First-principles data

Task: estimate the MACE-MPA-0 (machine-learned potential) result for tetragonal indium bismuthide (P4/nmm).
Answer: atomic volume 31.8 Å³ per atom
Measurements on it find a volume of 29.88 Å³/atom (diffraction).

Task: estimate the rev-vdW-DF2 result for monoclinic ReMoTaSe6 (Cm) ([001], [010] shear strain component = +1.5%).
Answer: theoretical band gap 0.61 eV

Q: What does DFT (PBEsol) give for orthorhombic MoNb2TaAs4 (Pmm2) (remark: doubtful: the average over energy may be far from the value at the Fermi level itself, and can even change the other way)?
A: The average DOS within approximately ±0.2 eV of the Fermi level is 0.377 states/eV per atom.

Task: estimate the DFT (r2SCAN) result for TaRh3 (I4/mmm).
Answer: C33 433.3 GPa, C44 188.2 GPa, Poisson's ratio νH in the Hill approximation 0.275, polycrystalline longitudinal sound velocity 5.851 km s⁻¹, polycrystalline transverse sound velocity 3.259 km s⁻¹ and θD^el 443.3 K

Task: estimate the DFT (PBEsol) result for rhombohedral Ti5CN4 (R-3m).
Answer: atomic volume 9.4 Å³ per atom

Task: estimate the DFT (r2SCAN) result for Ba5SSe4 (Immm).
Answer: directionally averaged hole effective mass (harmonic mean) 0.553 m_0

Task: estimate the DFT (PBEsol) result for InTe (Fm-3m) (+1% uniaxial strain along [110]).
Answer: atomic volume 29.3 Å³ per atom
Experimentally, unstrained InTe (Fm-3m) has a volume of 29.22 Å³/atom (diffraction).

Task: estimate the r2SCAN+rVV10 result for trigonal Nb2SSeTe2 (P3m1).
Answer: atomic volume 23.9 Å³ per atom

Q: What does DFT (r2SCAN) give for monoclinic AgCNS (-1.5% axial strain in the [100] direction)?
A: The longest S bond length in the first coordination shell is 1.638 Å and the average transverse strain is 0.667 %.

Task: estimate the GFN1-xTB (tight binding) result for 6H-SiC (P63mc) (+1.8% shear strain between [11-20] and [1-100]).
Answer: directionally averaged hole effective mass (harmonic mean) 1.029 m_0, E_strain 1.563 meV per atom and shearing stress 2.463 GPa
Experimentally, unstrained SiC (6H, P63mc) has a hole mass of 1 m_e (single overall value).

Task: estimate the DFT (r2SCAN) result for hexagonal NbCsS2 (P-6m2).
Answer: θD^el 342.1 K

Q: What does DFT (PBEsol) give for monoclinic HgNaSe (C2/m) (+2% axial strain in the [001] direction)?
A: The a is 7.269 Å, the b-axis length is 5.348 Å, the c lattice constant is 8.575 Å, the calculated density is 6.040 g/cm^3, the mean nearest-neighbor separation is 2.628 Å and the smallest first-neighbour distance of mercury is 2.511 Å.

Q: What does HSE12s give for tetragonal calcium acetylide (P42/mnm)?
A: The theoretical direct band gap is 3.576 eV.

Task: estimate the HSEsol result for chalcopyrite magnesium silicon arsenide (I-42d).
Answer: theoretical band gap 1.75 eV
As measured, MgSiAs2 (I-42d) has a band gap of 1.83 eV.

Q: What does hybrid DFT (HSE06) give for orthorhombic Au2Cs4AsSb (Amm2)?
A: The theoretical band gap is 1.60 eV.

Q: What does DFT (r2SCAN) give for a 2D sheet of zinc dibromide?
A: The average two-dimensional elastic modulus E2D is 32.67 N/m.